DFT results

zinc-blende CdSe (F-43m) (-3% biaxial strain in the (110) plane) was studied in B3PW91, where its calculated band gap equals 1.72 eV. When unstrained CdSe (sphalerite, F-43m) is measured, the band gap is 1.7 eV (300 K, direct).

Within r2SCAN, Ta2TiSiC4 (P3m1) is found to have a calculated band gap of 0.00 eV.

Within HSE06, SrF2 (#136) is found to have a calculated band gap of 8.40 eV.

TiAg3LiSe4 (#215) was studied in LDA, where its calculated band gap equals 1.11 eV.

ordered PtGa0.25Al0.75 (#123) was studied in MS1, where its calculated band gap equals 0.00 eV.

Within LDA, double perovskite Ba2YSbO6 (Fm-3m) is found to have a calculated band gap of 3.85 eV.

Within MS2, CaZn2Ag2 (I4/mmm) is found to have a calculated band gap of 0.00 eV.

AgNaS (#216) was studied in HSEsol, where its calculated band gap equals 1.26 eV.

Al2Mg6N (#225) (on the lattice of Mg6In2N) was studied in HSE06, where its calculated band gap equals 0.00 eV.

Within MS2, Al2RuTi (#216) (+2.4% biaxial strain in the (001) plane) is found to have a calculated band gap of 0.60 eV.

Within LDA, Cu2B2S3Se (#5) is found to have a calculated band gap of 1.50 eV.

Within HISS, La2Sb (#129) is found to have a calculated band gap of 0.00 eV. Measurements on La2Sb (I4/mmm) find a band gap of 0 eV (a metal, no gap).